Calculated properties

compound	space group	system	measured	theory	remark	result
delafossite PdCoO₂	R3̄m	uniaxially strained by +1.2% along [112̄0]	-	PET-OMAD-S (machine-learned potential)	-	volume 10 Å³/atom
Cd5PbS5Se	P3m1	at 0.5 GPa	-	DFT-PBE	-	volume 28 Å³/atom
Hf₃SnO₈	Pmm2	uniaxially strained by +2% along [100]	-	DFT-PBE	doubtful	hole mass (harmonic mean over directions) 1.536 m_e
HfNbIr₂O₈	C2/m	-	-	DFT-PBEsol	-	bulk modulus 264 GPa
ordered ScIn₀.₅Ga₀.₅BN₃	C2	-	-	DFT-PBEsol	-	volume 11 Å³/atom
MnCoPtNi	Pmm2	-0.5% equibiaxial strain in (100)	-	TPSS	-	density of states within about 0.2 eV of the Fermi level 0.885 states/eV per atom; mean Fermi velocity 2.773 10⁵ m/s; spin polarisation near the Fermi level -24.82 %; largest spin moment on one atom 3.289 μB
Ga₂AlAs₃	P6₃mc	-	-	DFT-PBE	-	energy of formation -0.4 eV/atom
HfNi₂Si₂	I4/mmm	+2% equibiaxial strain in (001)	-	DFT-PBE	-	calculated band gap 0.0 eV
ordered Ge₀.₅Si₀.₅O₂	C222₁	-	-	DFT-PBE	-	hole mass (harmonic mean over directions) 2.647 m_e
AgV2Sb3	P-4m2	-	-	DFT-PBEsol	-	bulk modulus 110 GPa
Ti2Sn3O10	P42/mnm	-	-	DFT-r2SCAN	-	energy of formation -2.4 eV/atom
LaNi₂Ge₂	I4/mmm	-	-	DFT-PBE	-	resistivity times mean free path, ρλ (along c) 9.712 10⁻¹⁶ Ω m²
Ta₃VC₄	P2₁/m	-1% equibiaxial strain in (001)	-	PET-OMAD-S (machine-learned potential)	-	volume 10 Å³/atom
CsCu₂Cl₃	Cmcm	+3% equibiaxial strain in (001)	unstrained CsCu2Cl3 (Cmcm): volume = 26.32 Å³/atom (diffraction)	DFT-r2SCAN	-	volume 27 Å³/atom
BaHfH₆	R3̄m	-	-	DFT-PBE	-	lattice constant a 3.604 Å; lattice constant c 19.65 Å; density 7.253 g/cm³; mean distance to the nearest neighbour 2.041 Å
La₂NiSiTe₆	P4/mmm	-	-	DFT-PBE	doubtful: it includes the strain energy of another functional's geometry	energy of formation -0.5 eV/atom
SnGeSi₄	P3m1	-	-	DFT-PBE	without LO-TO splitting	top optical phonon 466 cm-1
VSiC₂	P6₃mc	-2.25% [11̄00] uniaxial strain, lateral dimensions fixed	-	DFT (LDA)	-	density of states within about 0.2 eV of the Fermi level 0.508 states/eV per atom
Sc2TaNbO8	P2	+2.25% shear strain between [010] and [100]	-	DFT-PBE	-	energy relative to the unstrained cell 1.135 meV/atom; shear stress 1.361 GPa
GeSi3O8	C2	+1.6% biaxial strain in the (001) plane	-	HSE06@PBE	-	calculated band gap 6.7 eV
Zr6VTe2	P-62m	-	-	DFT (LDA)	-	density of states within about 0.2 eV of the Fermi level 0.830 states/eV per atom
Cu2PF	P-4m2	-	-	SevenNet-0 (machine-learned potential)	without LO-TO splitting	top optical phonon 367 cm-1
3R-MoSSe	R3m	-	MoSSe (P3m1): optical gap = 1.78 eV (film, 1 layer, 0 K, photoluminescence of the neutral exciton)	DFT (LDA)	-	calculated band gap 0.6 eV
Fe₂Co₂N	P4/mmm	-3.6% equibiaxial strain in (001)	-	DFT-PBE	-	calculated band gap 0.0 eV